Computed values

6H-Ba4O9Ta2 (No. 176) (under 4 GPa pressure) was studied in DFT (r2SCAN), where its theoretical lowest direct bandgap equals 4.639 eV.
Within DFT (r2SCAN), hexagonal AlMoRu (No. 187) is found to have a ρ of 8.511 g/cm³, a mean distance to the closest neighbouring atom of 2.567 Å, a cell length a of 4.251 Å, a c-axis lattice parameter of 2.792 Å and an average nearest-neighbor distance at the 3-coordinate Al site of 2.454 Å.
monoclinic Mn2TiV6 (No. 12) was studied in PET-OMat-S (machine-learned potential), where its bulk modulus B equals 188 GPa.
triclinic C10H20N6NiO8S2 (No. 2) was studied in MACE-MPA-0+D3(BJ) (machine-learned potential), where its V/N equals 10.1 Å3/atom. When it is measured, the volume is 9.36 Å³/atom (293 K, diffraction).
Within DFT (LDA), orthorhombic AsBa2Li3Sb2Sr (No. 38) is found to have a CBM effective mass of 0.30 m0.
Within MS1, monoclinic AgAuCl4 (No. 12) (uniaxial [001] strain of +1.5%) is found to have a theoretical lowest direct bandgap of 1.258 eV.
Within DFT-PBEsol, monoclinic Cl4Cs2O2U (No. 12) (under biaxial strain of +4.5% in the (010) plane, other dimensions fixed) is found to have a theoretical lowest direct bandgap of 2.416 eV.
Within mBJ, monoclinic Al2BaO6Zr (No. 14) (under biaxial strain of +2.4% in the (001) plane, other dimensions fixed) is found to have a theoretical energy gap of 5.11 eV.